First-principles data

Calculations on YCuAsO (P4/nmm) with HSE06 hybrid DFT yield a calculated bandgap energy of 0.0 eV.

Calculations on NaBa₂InO₄ (P4/mmm) with HSE06 hybrid DFT yield a calculated Eg (direct) of 2.09 eV.

Calculations on the (010) surface plane of scandium vanadate (Cmcm) with r2SCAN meta-GGA yield a surface energy per unit area of 0.8 J/m2.

Calculations on GaAlAsP (R3m) with the study of doping limits (r2SCAN, against HSE06's band edges) yield an upper limit of the Fermi level under n-type doping, measured down from the CBM of -0.22 eV, a p-type doping limit above the VBM of -0.40 eV and a lower of the n-type and p-type doping limits of -0.40 eV.

With an optimally tuned hybrid with spin-orbit coupling, we obtain for Be2Si2AsP3 (C2) a calculated bandgap energy of 1.7 eV.

With r2SCAN+rVV10, we obtain for the (110) surface plane of α-manganese molybdate a χ (semilocal DFT) of 3.42 eV and an ionization energy (IE) calculated with a semilocal XC functional of 5.22 eV.

With G0W0@r2SCAN, we obtain for Y₂ScN₃ (P3̄m1) a calculated fundamental band gap from G₀W₀ of 1.07 eV.

With HSE06 hybrid DFT, we obtain for NaCd2InTe4 (I-42m) a calculated bandgap energy of 1.8 eV.

With DD-RSH-CAM with spin-orbit coupling, we obtain for tribarium silicate (I4/mcm) a calculated bandgap energy of 6.5 eV.

With r2SCAN+rVV10, we obtain for a neutral lanthanum vacancy (V_La) in KLa₅Se₈ (I4̄) (La-rich chemical potentials) a defect formation enthalpy ΔHf of 7.8 eV.

With HSE06 hybrid DFT, we obtain for Sr₂MoO₅ (P1) a calculated bandgap energy of 3.5 eV.

Experiment gives C6H12O (Pc) a volume of 7.78 Å³/atom (2 K, diffraction). Calculations on C₆H₁₂O (Pc) with r2SCAN+rVV10 yield an average volume per atom of 7 Å³ per atom.

With PBE0, we obtain for MnZr15O32 (P1) a calculated bandgap energy of 3.7 eV.

Calculations on the (011̄8) surface plane of HfNb₂C₂ (R3̄m) with r2SCAN meta-GGA yield a work function φ of 3.6 eV.

In the lab, GaTe (C2/m) shows a volume of 29.94 Å³/atom (diffraction). Calculations on beta-gallium telluride with HSE06+D3 yield an average volume per atom of 29 Å³ per atom.

Calculations on trigonal Na₄Ti₅O₁₂ with HSE06 hybrid DFT yield a calculated bandgap energy of 4.2 eV.